DFT results

With DFT (r2SCAN), we obtain for BaGa₂GeTe₅ (P1̄) a crystallographic density D_x of 5.07 g/cc, an E_hull (compound itself excluded from the hull) of 25 meV per atom, an E_coh per atom of 3.28 eV/atom and a total DOS at the Fermi energy of 0.01 per eV per atom.
With r2SCAN+rVV10, we obtain for BiSc₃O₆ (P2₁/c) a calculated E_g^dir of 2.34 eV.
Calculations on RbCuS (Cmcm) with r2SCAN+rVV10 yield a total magnetic moment per atom of 0.00 μB/atom.
Calculations on LaVO4 (I41/a) with DFT (r2SCAN) yield a V/N of 13.5 Å3/atom. In experiments on LaVO4 (P21/c), the volume is 13.91 Å³/atom (diffraction).
With DFT (r2SCAN), we obtain for B5C36N5 (P1) a bulk modulus K of 142 GPa.
Calculations on Cr₄NbW₂O₁₄ (P4₂nm) with r2SCAN+U yield a bulk modulus K of 234 GPa.
With hybrid DFT (HSE06), we obtain for Na₄InO₂F₃ (R3̄m) a calculated band gap of 4.26 eV.
Calculations on Mg₄VO₅ (I4/m) (start: HSE06) with spin-polarised G₀W₀@HSE06 (with PBEsol+U's spin-orbit coupling added) yield a fundamental gap from one-shot GW on top of HSE06 including spin–orbit effects of 4.30 eV, a conduction-band-edge exchange splitting ΔE_ex (G₀W₀/HSE06 + SOC) of 0.00 eV and an energy of the lowest unoccupied d state above the CBM (G0W0 on HSE06, with SOC) of 1.77 eV.
With r2SCAN+rVV10, we obtain for CuBiSb2 (C2/m) a ΔE_f of 0.03 eV/atom.
Calculations on TiTcO₄ (C2/m) with DFT (r2SCAN) yield a largest atomic magnetic moment of 1.28 Bohr magnetons, a magnetisation μ_0M of 0.00 T and a ferromagnetic stabilization energy relative to the lowest competing magnetic order of -198 meV per magnetic atom.
Calculations on AuSn5Ge (P3m1) with DFT (r2SCAN) yield a crystallographic density D_x of 6.85 g/cc, an E_hull (compound itself excluded from the hull) of 39 meV per atom, an E_coh per atom of 3.37 eV/atom and a total DOS at the Fermi energy of 0.13 per eV per atom.
With hybrid DFT (HSE06), we obtain for Pr₂B₄O₈ICl (P1) (remark: 4f levels left out) a calculated band gap of 3.79 eV.
With DFT (r2SCAN), we obtain for V3O4 (P2/c) a total magnetic moment per atom of 0.00 μB/atom.
Calculations on MgCo (Fd-3m) (double counting: fixed, kelvin: 600) with PBEsol+DMFT at 600 K with a fixed double counting, paramagnetic yield a band gap of the paramagnetic state from DMFT of 0.0 eV, an effective mass enhancement from dynamical mean-field theory of 1.60, a γ per formula unit (DMFT) of 6.5 mJ/(mol K²), a DMFT long-time local moment along one axis in the paramagnetic state, maximum over sites of 0.50 Bohr magnetons and a highest DMFT-calculated instantaneous local moment along the quantization axis of 1.48 Bohr magnetons.
With r2SCAN+rVV10, we obtain for Zn₂GaO₃(NO₃) (Cm) a calculated band gap of 2.58 eV.
Calculations on PdOsS3 (P-1) with r2SCAN+rVV10 yield a V/N of 16.7 Å3/atom.
Calculations on LuAg₃Br₆ (P2/m) with r2SCAN+rVV10 yield a ΔE_f of -1.08 eV/atom.
With r2SCAN+rVV10, we obtain for PO₂ (Pnma) a bulk modulus K of 48 GPa.
With r2SCANh, we obtain for ordered BaTe₀.₂S₀.₈ (R3̄m) a calculated band gap of 2.32 eV.
With DFT (r2SCAN), we obtain for a (113̄)-oriented surface of Ba₃BiO₆ (P2₁/c) a γ_surf of 0.35 J m⁻².
With optB86b-vdW, we obtain for Ca₄BiSbTe (I2₁2₁2₁) a crystallographic density D_x of 4.85 g/cc and an E_hull (compound itself excluded from the hull) of 1 meV per atom.
With DFT (r2SCAN), we obtain for the (105) surface of Ni5SiB2 (I4/mcm) (no spin) a γ_surf of 2.24 J m⁻².
With DFT (r2SCAN), we obtain for Ba₃IrO₅ (C2/m) a total magnetic moment per atom of 0.00 μB/atom.
Calculations on Ti4CrMnAl2 (P-4m2) with DFT (r2SCAN) yield a V/N of 15.9 Å3/atom.